{"formula": "cubic KNaSe", "sg": "F-43m, cubic", "xc": "r2SCAN+D3(BJ)", "formation energy [eV/atom]": -1.2}
{"formula": "orthorhombic La6O4PbSn", "sg": "Cmmm, orthorhombic", "xc": "revTPSS", "density of states within about 0.4 eV of the Fermi level [states/eV per atom]": 0.440}
{"formula": "tetragonal CoMn2Zn", "sg": "P4mm, tetragonal", "case": "biaxially strained by -0.75% in the (100) plane", "xc": "PBEsol+DMFT", "largest lasting moment of a d shell in the paramagnet [μB]": 3.484, "largest instantaneous moment of a d shell [μB]": 3.633}
{"formula": "L10 MnPd", "sg": "P4/mmm, tetragonal", "case": "uniaxially strained by -2.25% along [110]", "xc": "DFT-r2SCAN", "net magnetic moment [μB/atom]": 0.0}
{"formula": "SrCuO2", "sg": "Cmcm", "xc": "HSE12s", "volume [Å³/atom]": 14}
{"formula": "rhombohedral LiO6PbScSn", "sg": "R3, rhombohedral", "xc": "M06-SX", "calculated band gap [eV]": 3.4}
{"formula": "BSi2As", "sg": "I-42d", "xc": "DFT-PBEsol", "shear modulus (Hill average) [GPa]": 83.81, "Young's modulus (Hill average) [GPa]": 201.1, "elastic constant C11 [GPa]": 197.8, "elastic constant C12 [GPa]": 68.11, "elastic constant C13 [GPa]": 69.99, "elastic constant C33 [GPa]": 191.7}
{"formula": "211 MAX phase AlCTa2", "case": "biaxially strained by -2.4% in the (10-10) plane", "xc": "DFT-PBEsol", "density of states within about 0.2 eV of the Fermi level [states/eV per atom]": 0.324, "energy relative to the unstrained cell [meV/atom]": 20.85, "mean in-plane stress, positive in tension [GPa]": -10.15}
{"formula": "triclinic H4In3Te4Tl", "sg": "P1, triclinic", "xc": "rVV10", "lowest optical phonon at the zone centre (negative if imaginary) [cm⁻¹]": 27.55}
{"formula": "rhombohedral Eu4MgSe2Te3", "sg": "R3m, rhombohedral", "xc": "MGGAC", "density of states within about 0.2 eV of the Fermi level [states/eV per atom]": 1.315, "spin polarisation near the Fermi level [%]": 99.76, "largest spin moment on one atom [μB]": 6.603}
{"formula": "orthorhombic C4Hf2TaW", "sg": "Cmmm, orthorhombic", "xc": "PET-OMat-S (machine-learned potential)", "bulk modulus [GPa]": 281}
{"formula": "monoclinic Ba2Ga4Se5Te3", "sg": "Pm, monoclinic", "xc": "HISS", "volume [Å³/atom]": 32}
{"formula": "monoclinic F8MgNbO2V", "sg": "Cm, monoclinic", "xc": "HSE06+D3(BJ)", "volume [Å³/atom]": 15}
{"formula": "monoclinic Ba2In3Mg", "sg": "Cm, monoclinic", "xc": "r2SCAN+SOC", "density of states within about 0.2 eV of the Fermi level [states/eV per atom]": 0.482}
{"formula": "tetragonal BaGa2Mg4Si", "sg": "P4/mmm, tetragonal", "xc": "HSE12", "volume [Å³/atom]": 24}
{"formula": "brownmillerite Sr2In2O5", "sg": "Ima2", "case": "+1.2% biaxial strain in the (100) plane", "xc": "DFT-PBEsol", "remark": "doubtful", "static dielectric constant": 14}
{"formula": "orthorhombic Al3GaN3P", "sg": "Amm2, orthorhombic", "case": "-1.5% [010] uniaxial strain, lateral dimensions fixed", "xc": "r2SCANh", "calculated smallest direct gap [eV]": 0.575}
{"formula": "cubic BLuRu3", "sg": "Pm-3m, cubic", "xc": "DFT-PBEsol", "volume [Å³/atom]": 14}
{"formula": "tetragonal AgCuTa", "sg": "P4/nmm, tetragonal", "xc": "HSE12", "density of states within about 0.2 eV of the Fermi level [states/eV per atom]": 0.361}
{"formula": "BaLaAgS3", "sg": "Cmcm", "case": "+1.5% uniaxial strain along [001]", "xc": "DFT-r2SCAN", "energy relative to the unstrained cell [meV/atom]": 1.316, "uniaxial stress, positive in tension [GPa]": 1.051}
{"formula": "monoclinic ORb2Se2Zn2", "sg": "C2/m, monoclinic", "xc": "MACE-MPA-0 (machine-learned potential)", "volume [Å³/atom]": 25}
{"formula": "SiO2", "sg": "Ibam", "xc": "rigid-ion Morse (force field)", "volume [Å³/atom]": 12, "lab value": "SiO2 (P3221): volume 12.57 Å³/atom (diffraction)"}
{"formula": "tetragonal CdGeRb2Se4", "sg": "I-42m, tetragonal", "xc": "B1WC", "calculated smallest direct gap [eV]": 2.936}
{"formula": "tetragonal CaOS3Sr3", "sg": "P4/mmm, tetragonal", "xc": "SG4", "volume [Å³/atom]": 24}
{"formula": "Sc2InAlN4", "sg": "P4mm", "xc": "HISS", "volume [Å³/atom]": 11}
{"formula": "Pt7Pd", "sg": "Fm-3m", "xc": "EAM (force field)", "lowest optical phonon at the zone centre (negative if imaginary) [cm⁻¹]": 69.78}
{"formula": "LaCu", "sg": "P63/mmc", "case": "on the lattice of LaIr", "xc": "DFT-HSE06", "remark": "doubtful", "mean Fermi velocity [10⁵ m/s]": 3.567}
{"formula": "Tl4SbBi3", "sg": "P-43m", "xc": "DFT-HSE06", "bulk modulus [GPa]": 32}
{"formula": "tetragonal Sc2SeSi", "sg": "P4/mmm, tetragonal", "xc": "DFT-r2SCAN", "density of states within about 0.2 eV of the Fermi level [states/eV per atom]": 0.215, "mean Fermi velocity [10⁵ m/s]": 4.940, "Drude plasma energy (mean over directions) [eV]": 2.966, "Drude plasma energy (in the basal plane) [eV]": 2.872, "Drude plasma energy (along c) [eV]": 3.144, "resistivity times mean free path, ρλ (mean over directions) [10⁻¹⁶ Ω m²]": 33.24}
{"formula": "tetragonal NbTaZr", "sg": "I4mm, tetragonal", "xc": "DFT-r2SCAN", "resistivity times mean free path, ρλ (in the basal plane) [10⁻¹⁶ Ω m²]": 6.375, "resistivity times mean free path, ρλ (along c) [10⁻¹⁶ Ω m²]": 11.31}
{"formula": "RaAl2H6", "sg": "R3m", "xc": "DFT-r2SCAN", "lowest optical phonon at the zone centre (negative if imaginary) [cm⁻¹]": -383.4, "mean electronic relative permittivity": 3.543, "long-wavelength refractive index (mean over directions)": 1.882, "birefringence (extraordinary less ordinary index)": -0.058}
{"formula": "rhombohedral F6IRb", "sg": "R-3m, rhombohedral", "xc": "r2SCAN+D3(BJ)-ATM", "volume [Å³/atom]": 17}